DFT results

* delafossite AgInO2 (R-3m): rVV10 mean atomic volume 15.4 Å³ per atom; vs experimental value: volume 14.63 Å³/atom (diffraction)
* Ce₇Ni₃ (P6₃mc): BLYP mean atomic volume 26.4 Å³ per atom
* monoclinic potassium chlorate(V): B3LYP mean atomic volume 18.7 Å³ per atom; vs experimental value: volume 17.05 Å³/atom (diffraction)
* α-calcium difluoride: RPBE mean atomic volume 14.7 Å³ per atom; vs experimental value: volume 13.59 Å³/atom (diffraction)
* wolframite-type ferrous tungstate: vdW-DF-cx mean atomic volume 10.8 Å³ per atom; vs experimental value: volume 11.25 Å³/atom (diffraction)
* Zr₅Ge₃ (P6₃/mcm): rev-vdW-DF2 mean atomic volume 19.6 Å³ per atom
* terbium tetraboride (P4/mbm): PBE0 mean atomic volume 10.1 Å³ per atom; vs experimental value: volume 10.22 Å³/atom (diffraction)
* CoNb2O6 (Pbcn): r2SCAN+U mean atomic volume 11.4 Å³ per atom; vs experimental value: volume 11.32 Å³/atom (diffraction)
* molybdenum boron carbide (Cmcm): AM05 mean atomic volume 10.1 Å³ per atom
* T′-Nd2CuO4 (I4/mmm): revPBE+D3 mean atomic volume 13.7 Å³ per atom; vs experimental value: volume 13.57 Å³/atom (293 K, diffraction)
* SrCd₂Sb₂ (P-3m1): r2SCAN+D3 mean atomic volume 30.1 Å³ per atom; vs experimental value: volume 30.04 Å³/atom (diffraction)
* L12 Fe3Pt (Pm-3m): r2SCAN mean atomic volume 13.1 Å³ per atom; vs experimental value: volume 12.97 Å³/atom (diffraction)